Sr2GaNbO6 in Fm-3m | HSE06+BSE | lowest direct exciton binding energy: 0.824 eV | real part of the complex refractive index at 589 nm with excitonic effects: 2.218
Hf<sub>3</sub>O in R-3c, No. 167 | DFT-r2SCAN | calculated band gap: 0.0 eV
HgZn5S4Se2 in P3m1 | DFT-r2SCAN | hole eff. mass (directional harmonic avg.): 0.475 m_0
VAu<sub>3</sub>Te<sub>4</sub> in P-43m, No. 215 | DFT-HSE06 (remark: without LO-TO splitting) | highest Γ-point phonon frequency: 258 1/cm
AcNaSeTe in R3m, No. 160 | BEEF-vdW (remark: without LO-TO splitting) | highest Γ-point phonon frequency: 144 1/cm
NiRu<sub>2</sub> in P-3m1, No. 164 | DFT (LDA) | calculated band gap: 0.0 eV
AlGa<sub>6</sub>AsSb<sub>6</sub> in Imm2, No. 44, under uniaxial strain of +1% in the [100] direction | DFT-r2SCAN | lowest zone-center optical phonon frequency (negative if imaginary): 41.34 1/cm
Zr<sub>3</sub>Mg in I4/mmm, No. 139 | DFT (LDA) | lowest zone-center optical phonon frequency (negative if imaginary): 109.8 1/cm
Cd<sub>2</sub>MgS<sub>2</sub>Se in P1, No. 1 | DFT-r2SCAN | V/N: 20 Å³/atom
Al<sub>5</sub>InAsSb<sub>5</sub> in P3m1, No. 156 | HISS (remark: without LO-TO splitting) | highest Γ-point phonon frequency: 373 1/cm
AlV<sub>2</sub>C in R-3m, No. 166 | DFT-r2SCAN | phonon-limited basal-plane resistivity at 300 K: 43.23 μΩ-cm | phonon-induced electrical resistivity in the c direction at 300 K: 50.71 μΩ-cm | total EPC strength λ: 0.687 | mean free path l<sub>e</sub> of conduction electrons at 300 K: 2.630 nm; vs experimental value: AlV2C (211 MAX phase, P63/mmc): resistivity = 25 μΩ cm (300 K); AlV2C (P63/mmc): resistivity = 25 μΩ cm (300 K)
NbCaP<sub>2</sub> in R-3m, No. 166 | DFT-r2SCAN | mass per unit volume: 4.179 g/cm^3 | nearest-neighbor distance averaged over all atoms: 2.633 Å | lattice parameter a: 3.670 Å | cell parameter along the c axis: 19.92 Å | average distance from the Nb site to its 6 nearest neighbors: 2.569 Å
KRbAuBr3Cl in Pm | revTPSS (remark: doubtful: it includes the strain energy of another functional's geometry) | E<sub>f</sub>: -1.2 eV atom⁻¹
MoNiCu in I4mm | DFT (LDA) | electronic DOS in a window of about ±0.2 eV centered on the Fermi energy: 0.678 states/eV per atom | ⟨v<sub>F</sub>⟩: 4.468 10⁵ m/s
W3VN4 in Pm | DFT-PBEsol | calculated band gap: 0.0 eV
Mg2MnHgTe4 in P3m1, on the lattice of Mg2CdHgTe4 | r²SCAN+rVV10 | highest spin moment of any atom: 4.596 μ_B
Rh<sub>5</sub>Mo<sub>3</sub> in Amm2, No. 38 | DFT-PBEsol | Debye temperature (elastic): 502.5 K
VNi2Si2 in I4/mmm | BLYP | E<sub>f</sub>: -0.2 eV atom⁻¹
ordered Ta<sub>0.25</sub>Nb<sub>0.75</sub>N in Cmm2, No. 35 | SevenNet-l3i5 (machine-learned potential) | K<sub>0</sub>: 336 GPa
IrCrTe in Cmcm, No. 63 | DFT (LDA) (remark: doubtful: it includes the strain energy of another functional's geometry) | E<sub>f</sub>: -0.2 eV atom⁻¹
Ti<sub>6</sub>N<sub>2</sub>O in P-31m, No. 162 | DFT (LDA) | electronic DOS in a window of about ±0.2 eV centered on the Fermi energy: 0.922 states/eV per atom
orthorhombic ZrSrO<sub>3</sub> in Pnma, No. 62, (001)-plane biaxial strain: +1% | DFT-r2SCAN (remark: without LO-TO splitting) | highest Γ-point phonon frequency: 776 1/cm
Heusler TiCo2Al in Fm-3m | PBEsol+DMFT | long-time d-shell moment in the paramagnet (maximum over sites): 0.349 μ_B | largest unscreened (instantaneous) d-shell local moment: 1.582 μ_B | m*/m<sub>band</sub>: 1.663
Cs2Ca2Br5Cl in Amm2 | GW (G₀W₀@r²SCAN) | calculated band gap: 7.7 eV